DFT results

With HSE06, we obtain for IrGe (space group Pnma) a ΔHf of -0.4 eV/atom. Experiment gives it a formation enthalpy of -66.2 kJ/mol (by direct synthesis calorimetry).